First-principles data

[DFT (PBEsol)] CoO5SrY2 in Immm, biaxial ε∥ = +1.2%, (001) plane (remark: doubtful: the k-mesh, or the interpolation on it, may be too coarse): largest spin moment on one atom = 1.719 μB
[DFT (PBE)] AlBi2FeO6 in R3: largest spin moment on one atom = 3.719 μB
[LAK] calcite-type CNiO3: largest spin moment on one atom = 1.719 μB; vs lab value: ordered moment = 1.9 μB (for Ni, at 4.5 K, by neutron diffraction, on a powder)
[HSE03] O3Pr2 in P-3m1: largest spin moment on one atom = 1.892 μB
[DFT (r2SCAN)] CdMnSSe in Cm, +3.6% [010]/[001] shear strain: largest spin moment on one atom = 4.303 μB
[PBE+U] Ni2O7Ti2 in C2/m: largest spin moment on one atom = 2.120 μB
[hybrid DFT (HSE06)] Ba2HfO6Ru in Fm-3m, +1.5% strain applied along the [001] axis: largest spin moment on one atom = 1.480 μB
[DFT (PBEsol)] EuHfLiO6W in F-43m: largest spin moment on one atom = 6.721 μB
[PBE+U] LaCo2Bi2O7 in Cmc21: largest spin moment on one atom = 2.440 μB
[DFT (r2SCAN)] BaMnO3 in R3m, +3% biaxial strain in the (0001) plane: largest spin moment on one atom = 2.775 μB, energy relative to the unstrained cell = 17.84 meV/atom, mean in-plane stress, positive in tension = 7.329 GPa; vs lab value: unstrained BaMnO3 (hexagonal, P63/mmc): ordered moment = 3 μB (for Mn, 1.8 K)
[DFT (r2SCAN)] Ag2Ni3VO8 in Cc: largest spin moment on one atom = 1.630 μB
[r2SCAN+rVV10] AlLa2O6Ru in P4/mmm (remark: doubtful): largest spin moment on one atom = 0.753 μB